Crystal & Symmetry & Case & Method & Remark & Result & experimental value \\
\hline
CdHgS2 & P3m1 & - & Stillinger-Weber (force field) & - & Hill shear modulus 32.36 GPa; Young's modulus (Voigt–Reuss–Hill average) 83.21 GPa; elastic modulus C$_{11}$ 110.1 GPa; elastic modulus C$_{12}$ 43.61 GPa; elastic modulus C$_{13}$ 39.87 GPa; elastic modulus C$_{33}$ 115.4 GPa & - \\
Hf$_{3}$Cr$_{3}$CN$_{5}$ & P3m1 & - & PBE & - & theoretical density 10.25 g/cm3; nearest-neighbor distance averaged over all atoms 2.143 Å; lattice parameter a 3.131 Å; cell parameter along the c axis 14.76 Å; average distance from the Cr site to its 6 nearest neighbors 2.141 Å & - \\
W$_{6}$Mo & Fmmm & under biaxial strain of +2% in the (010) plane, other dimensions fixed & r2SCAN & - & electronic DOS in a window of about ±0.2 eV centered on the Fermi energy 0.448 states/eV per atom; energy relative to the unstrained structure 27.56 meV/atom; mean in-plane stress (negative in compression) 13.37 GPa & - \\
SnTiC$_{2}$ & R$\bar{3}$m & - & PBEsol & - & ΔH$_{f}$ 0.42 eV/atom & - \\
TaNbSb2 & Imm2 & - & r2SCAN & - & V/N 21.3 Å3/atom & - \\
Ge2SiC & Pmm2 & at 9 GPa & PBEsol & - & first-shell C bond distance (max.) 1.980 Å; volume strain ε$_{V}$ -7.152 % & - \\
CoPt3Cu2 & P3m1 & - & PBEsol & - & electronic DOS in a window of about ±0.2 eV centered on the Fermi energy 0.736 states/eV per atom; degree of spin polarisation around E$_{F}$ -40.67 %; maximum atom-resolved spin moment 1.836 Bohr magnetons & - \\
ordered Cd$_{0.5}$Mg$_{0.5}$S$_{0.5}$Se$_{0.5}$ & P3m1 & - & LDA & - & hole effective mass (harmonic mean over directions) 0.374 m0 & - \\
ScIn4Al3N8 & Pm & - & r2SCAN & - & average distance from the In site to its 4 nearest neighbors 2.131 Å & - \\
Mg6S2Se3Te & P3m1 & - & PBEsol & - & bulk modulus B$_{0}$ 48 GPa & - \\
ordered Si$_{0.5}$Ge$_{0.5}$ & R$\bar{3}$m & - & PET-MAD-S 1.6 (machine-learned potential) & without LO-TO splitting & highest-frequency Γ mode without LO–TO splitting 488 cm^-1 & Si0.5Ge0.5 (diamond-type random alloy, Fd-3m): highest zone-centre phonon 490 cm⁻¹ (film, 300 K, Raman scattering) \\
ordered Hf$_{0.75}$Ti$_{0.25}$N & Pm$\bar{3}$m & - & LAK & - & electronic DOS in a window of about ±0.2 eV centered on the Fermi energy 0.379 states/eV per atom & - \\